Computed values

Q: What does PBEsol give for Al₂BiLaO₆ (I4̄2m, #121) (+2.4% biaxial strain parallel to (001))?
A: The theoretical energy band gap is 2.4 eV.

Task: estimate the r2SCAN+rVV10 result for Cs2PtI6 (Fm-3m) (+2.4% biaxial strain in the (111) plane, other dimensions held).
Answer: theoretical lowest direct bandgap 0.713 eV
In experiments on unstrained Cs2PtI6 (Fm-3m), the optical gap is 1.3 eV (powder, UV-vis-NIR with integrating sphere).